{"formula": "HfZrPtSe6", "sg": "P3m1", "case": "+2.25% shear strain between [11-20] and [1-100]", "xc": "HSEsol", "computed lowest direct bandgap [eV]": 1.288}
{"formula": "NbNi2", "sg": "Fd-3m", "xc": "DFT-PBEsol", "average volume per atom [Å³ per atom]": 12.5}
{"formula": "InGa5P6", "sg": "P-4m2", "xc": "DFT-r2SCAN", "crystal density [g/cm3]": 4.256, "average distance from each atom to its closest neighbor [angstrom]": 2.381, "length of lattice vector a [angstrom]": 3.902, "c [angstrom]": 16.64, "average distance from the P site to its 4 nearest neighbors [angstrom]": 2.395}
{"formula": "Cu3AlS4", "sg": "I-42m", "xc": "DFT-r2SCAN", "minimum optical phonon frequency ω_min at the Γ point (imaginary modes negative) [1/cm]": 96.28}
{"formula": "ordered Mg0.5Cd0.5O", "sg": "Pmmn", "xc": "PBEsol on HSE06 bands + SOC", "μn (directional avg., T = 300 K) [cm2/V·s]": 174.1}
{"formula": "MgHg5S3Se3", "sg": "P3m1", "xc": "DFT (LDA)", "formation energy [eV/atom]": -0.40}
{"formula": "CsBeBr3", "sg": "Cmc2_1", "xc": "PET-OMat-S+D3(BJ) (machine-learned potential)", "remark": "doubtful: it relaxed to a cell whose proportions differ from the given one's by over 8%", "bulk modulus B0 [GPa]": 10}
{"formula": "CuNbAl2", "sg": "P4/mmm", "xc": "DFT-PBEsol", "bulk modulus B0 [GPa]": 147}
{"formula": "Ta3Mn3Ir3Al2Tl", "sg": "Imm2", "xc": "DFT-r2SCAN", "minimum optical phonon frequency ω_min at the Γ point (imaginary modes negative) [1/cm]": 92.93}
{"formula": "Nb2SnS3Se3", "sg": "P3m1", "xc": "r²SCAN+D3(BJ)", "remark": "without LO-TO splitting", "ω_max(Γ) [1/cm]": 379}
{"formula": "MgAg2SiS4", "sg": "I-42m", "case": "at 2 GPa", "xc": "SCAN+rVV10", "average volume per atom [Å³ per atom]": 20.7}
{"formula": "ZrTiCu2Si4", "sg": "P4mm", "xc": "DFT-r2SCAN", "length of lattice vector a [angstrom]": 3.628, "c [angstrom]": 8.828, "crystal density [g/cm3]": 5.410, "average distance from each atom to its closest neighbor [angstrom]": 2.505}
{"formula": "Ca3PBr3", "sg": "Pm-3m", "case": "on the lattice of Ca3AsBr3", "xc": "DD-r²SCANH", "computed bandgap energy [eV]": 3.25}
{"formula": "CaAuP", "sg": "P6_3/mmc", "xc": "PET-OMAD-S (machine-learned potential)", "average volume per atom [Å³ per atom]": 20.2, "measured": "volume 20.47 Å³/atom (diffraction)"}
{"formula": "Pt2Ge", "sg": "I4/mmm", "xc": "BEEF-vdW", "average volume per atom [Å³ per atom]": 17.3}
{"formula": "Ta2AlC MAX phase", "sg": "P63/mmc", "case": "-2.4% biaxial strain in the (10-10) plane", "xc": "DFT-HSE06", "remark": "without LO-TO splitting", "ω_max(Γ) [1/cm]": 733}
{"formula": "Sc2ZrIn", "sg": "Pmm2", "xc": "DFT-PBEsol", "minimum optical phonon frequency ω_min at the Γ point (imaginary modes negative) [1/cm]": 97.80, "e-ph coupling constant": 0.287, "electronic MFP λe (T = 300 K) [nm]": 4.745}
{"formula": "HfPtNiCu", "sg": "Pmmm", "xc": "DFT-HSE06", "formation energy [eV/atom]": -0.53}
{"formula": "MgVFe4", "sg": "F-43m", "xc": "DFT (LDA)", "remark": "doubtful", "N(E) within ~0.2 eV of EF [states/eV per atom]": 0.897, "spin polarization around the Fermi energy [%]": -8.99, "largest atomic spin magnetic moment [μ_B]": 1.795}
{"formula": "ZrBiSe", "sg": "Immm", "xc": "DFT-PBEsol", "elastic Debye temperature θD [K]": 182.3}
{"formula": "Ge2SnS2Te", "sg": "Cm", "xc": "DFT-PBEsol", "maximum phonon frequency at Γ (simulation cell) [1/cm]": 241.3}
{"formula": "ordered Sr0.5Ca0.5O", "sg": "P4/mmm", "xc": "DFT-PBEsol", "average volume per atom [Å³ per atom]": 15.4}
{"formula": "CsRb3AuBr3", "sg": "Amm2", "xc": "PET-OMat-S (machine-learned potential)", "bulk modulus B0 [GPa]": 11}
{"formula": "Ti3NbN", "sg": "Pm-3m", "xc": "vdW-DF3-opt2", "average volume per atom [Å³ per atom]": 14.3}
{"formula": "Ag2ZnPbS4", "sg": "I-4", "case": "-1.5% biaxial strain in the (001) plane, other dimensions held", "xc": "DFT-PBEsol", "strain energy per atom [meV per atom]": 4.547, "mean in-plane normal stress in the tension-positive convention [GPa]": -2.187}
{"formula": "LiHg2AlSe4", "sg": "I-4", "xc": "AM05", "remark": "doubtful", "mean clamped-ion dielectric constant": 7.810, "mean long-wavelength refractive index": 2.795}
{"formula": "Mg2Zr2Zn", "sg": "I4/mmm", "xc": "optB86b-vdW", "N(E) within ~0.2 eV of EF [states/eV per atom]": 0.711}
{"formula": "TiAg2", "sg": "Cmmm", "xc": "DFT-PBEsol", "net spin moment [Bohr magnetons per atom]": 0.49}
{"formula": "Li2ZnThTe4", "sg": "P2/m", "xc": "DFT-PBEsol", "formation energy [eV/atom]": -0.81}
{"formula": "Sr2OPo", "sg": "P4/nmm", "xc": "DFT-PBEsol", "remark": "without LO-TO splitting", "ω_max(Γ) [1/cm]": 382}
{"formula": "vanadium(IV) selenide", "sg": "R-3m", "case": "on the lattice of TaSe2", "xc": "HSE06+D3(BJ)", "remark": "without LO-TO splitting", "ω_max(Γ) [1/cm]": 345}
{"formula": "Pt2Cu2AsPS4", "sg": "Cm", "xc": "r²SCAN+SOC", "N(E) within ~0.4 eV of EF [states/eV per atom]": 0.138}